sodium metathioantimonite in R-3m was studied in DFT-PBE, where its second-order elastic constant C33 equals 62.26 GPa, its second-order elastic constant C44 equals 25.55 GPa, its νH equals 0.240, its longitudinal sound speed in the polycrystalline material equals 4.642 km/s, its polycrystalline transverse sound velocity equals 2.714 km/s and its Debye temperature from elastic wave velocities equals 312.8 K.
matlockite (PbFCl) in P4/nmm was studied in AM05, where its second-order elastic constant C33 equals 71.76 GPa, its second-order elastic constant C44 equals 19.37 GPa, its νH equals 0.336, its longitudinal sound speed in the polycrystalline material equals 3.453 km/s, its polycrystalline transverse sound velocity equals 1.715 km/s and its Debye temperature from elastic wave velocities equals 209.8 K.
Within GFN1-xTB (tight binding), Mo3ReS8 in P-6m2 (remark: doubtful: it relaxed to a cell whose proportions differ from the given one's by over 8%) is found to have a second-order elastic constant C33 of 78.80 GPa and a second-order elastic constant C44 of 5.08 GPa.
AlBP2 in P-4m2 was studied in DFT-PBE, where its second-order elastic constant C33 equals 230.5 GPa, its second-order elastic constant C44 equals 89.19 GPa, its νH equals 0.220, its hardness (Vickers, empirical estimate) equals 11.44 GPa, its longitudinal sound speed in the polycrystalline material equals 9.029 km/s and its polycrystalline transverse sound velocity equals 5.412 km/s.
Within DFT-PBEsol, GeSi7 in P-4m2 is found to have a second-order elastic constant C33 of 147.9 GPa, a second-order elastic constant C44 of 71.72 GPa, a νH of 0.223, a hardness (Vickers, empirical estimate) of 9.062 GPa, a longitudinal sound speed in the polycrystalline material of 7.890 km/s and a polycrystalline transverse sound velocity of 4.710 km/s.
ScInN2 in P4/mmm was studied in DFT-PBE, where its second-order elastic constant C33 equals 274.6 GPa and its second-order elastic constant C44 equals 125.5 GPa.
molybdenum diboride in P63/mmc was studied in r²SCAN+rVV10, where its second-order elastic constant C33 equals 706.7 GPa, its second-order elastic constant C44 equals 235.0 GPa, its νH equals 0.200, its longitudinal sound speed in the polycrystalline material equals 9.391 km/s, its polycrystalline transverse sound velocity equals 5.753 km/s and its Debye temperature from elastic wave velocities equals 906.1 K. Experiment gives MoB2 (phase not stated) a Debye temperature of 534 K (calorimetric, low temperature, acoustic modes only convention, low-temperature heat capacity).
MgSnS2 in P4/mmm was studied in DFT-PBEsol, where its second-order elastic constant C33 equals 152.2 GPa, its second-order elastic constant C44 equals 25.93 GPa, its νH equals 0.258, its longitudinal sound speed in the polycrystalline material equals 5.308 km/s, its polycrystalline transverse sound velocity equals 3.033 km/s and its Debye temperature from elastic wave velocities equals 362.4 K.
Within DFT (r2SCAN), hexagonal germanium(IV) oxide is found to have a second-order elastic constant C33 of 111.4 GPa, a second-order elastic constant C44 of 34.63 GPa, a νH of 0.231, a longitudinal sound speed in the polycrystalline material of 4.264 km/s, a polycrystalline transverse sound velocity of 2.523 km/s and a Debye temperature from elastic wave velocities of 348.8 K. As measured, it has a C33 of 118 GPa (single crystal, Brillouin scattering), a C44 of 38.6 GPa (single crystal, Brillouin scattering), a longitudinal speed of sound of 4.1 km/s (α-quartz, polycrystal) and a transverse speed of sound of 2.55 km/s (α-quartz, polycrystal). As measured, GeO2 (amorphous) has a Poisson's ratio of 0.21. As measured, GeO2 (tetragonal, P42/mnm) has a Debye temperature of 870 K.
epsilon-gallium monotelluride in P-6m2 was studied in rev-vdW-DF2, where its second-order elastic constant C33 equals 29.05 GPa, its second-order elastic constant C44 equals 9.66 GPa and its νH equals 0.242.
TlLuTe2 in R-3m (same cell size and shape as TlSbTe2) was studied in DFT-PBE, where its second-order elastic constant C33 equals 47.73 GPa, its second-order elastic constant C44 equals 24.35 GPa, its νH equals 0.243, its longitudinal sound speed in the polycrystalline material equals 2.709 km/s, its polycrystalline transverse sound velocity equals 1.578 km/s and its Debye temperature from elastic wave velocities equals 159.6 K.
Within DFT (LDA), ScCu2GaO4 in P-3m1 is found to have a second-order elastic constant C33 of 478.8 GPa and a second-order elastic constant C44 of 24.40 GPa.
Within DFT-PBEsol, LaPdSb2 in P4/nmm (on the lattice of LaAgSb2) is found to have a second-order elastic constant C33 of 79.33 GPa, a second-order elastic constant C44 of 33.69 GPa, a νH of 0.300, a longitudinal sound speed in the polycrystalline material of 3.630 km/s, a polycrystalline transverse sound velocity of 1.939 km/s and a Debye temperature from elastic wave velocities of 219.0 K.
Ba2TiSnO6 in P4/mmm was studied in DFT-PBE, where its second-order elastic constant C33 equals 264.6 GPa and its second-order elastic constant C44 equals 102.8 GPa.
Within DFT-PBE, Ba2ZrSnO6 in P4/mmm is found to have a second-order elastic constant C33 of 275.1 GPa, a second-order elastic constant C44 of 85.80 GPa, a νH of 0.240, a longitudinal sound speed in the polycrystalline material of 6.364 km/s, a polycrystalline transverse sound velocity of 3.722 km/s and a Debye temperature from elastic wave velocities of 499.9 K.
Within DFT-PBEsol, YScP2 in P4/mmm is found to have a second-order elastic constant C33 of 228.4 GPa and a second-order elastic constant C44 of 46.23 GPa.
Within DFT-PBE, magnesium metagermanate in R32 is found to have a second-order elastic constant C33 of 335.0 GPa, a second-order elastic constant C44 of 92.64 GPa, a νH of 0.263, a longitudinal sound speed in the polycrystalline material of 7.888 km/s, a polycrystalline transverse sound velocity of 4.476 km/s and a Debye temperature from elastic wave velocities of 687.9 K. When MgGeO3 (ilmenite structure, R-3) is measured, the longitudinal speed of sound is 7.97 km/s (polycrystal) and the transverse speed of sound is 4.21 km/s (polycrystal).
Within DFT-PBEsol, CuAu-ordered Ga2PAs is found to have a second-order elastic constant C33 of 121.1 GPa, a second-order elastic constant C44 of 60.65 GPa, a νH of 0.241, a hardness (Vickers, empirical estimate) of 7.250 GPa, a longitudinal sound speed in the polycrystalline material of 5.432 km/s and a polycrystalline transverse sound velocity of 3.171 km/s.
Within DFT (LDA), greenockite (cadmium monosulfide) is found to have a second-order elastic constant C33 of 101.7 GPa, a second-order elastic constant C44 of 15.47 GPa, a νH of 0.372, a longitudinal sound speed in the polycrystalline material of 4.238 km/s, a polycrystalline transverse sound velocity of 1.914 km/s and a Debye temperature from elastic wave velocities of 221.4 K. In experiments on it, the C33 is 93.8 GPa, the C44 is 15.04 GPa (wurtzite), the Poisson's ratio is 0.364 (isotropic average of measured elastic constants), the longitudinal speed of sound is 4.5 km/s (300 K), the transverse speed of sound is 1.84 km/s (wurtzite) and the Debye temperature is 215 K (from elastic constants, low-temperature limit, T = 0).
Within DFT (LDA), WMoSe4 in P-6m2 is found to have a second-order elastic constant C33 of 53.50 GPa, a second-order elastic constant C44 of 21.52 GPa and a νH of 0.194.
Within AM05, CdGa2O4 in I-4 is found to have a second-order elastic constant C33 of 62.59 GPa, a second-order elastic constant C44 of 39.38 GPa, a νH of 0.341, a longitudinal sound speed in the polycrystalline material of 4.430 km/s, a polycrystalline transverse sound velocity of 2.178 km/s and a Debye temperature from elastic wave velocities of 298.8 K.
SrSnPCl in R3m was studied in DFT-PBEsol, where its second-order elastic constant C33 equals 23.23 GPa and its second-order elastic constant C44 equals 11.67 GPa.
Co6ZnGeC2 in P4/mmm was studied in DFT (LDA), where its second-order elastic constant C33 equals 480.9 GPa and its second-order elastic constant C44 equals 76.04 GPa.
HfTiO4 in P63 was studied in DFT-PBEsol, where its second-order elastic constant C33 equals 113.7 GPa, its second-order elastic constant C44 equals 13.91 GPa, its νH equals 0.416, its longitudinal sound speed in the polycrystalline material equals 6.016 km/s, its polycrystalline transverse sound velocity equals 2.281 km/s and its Debye temperature from elastic wave velocities equals 257.2 K.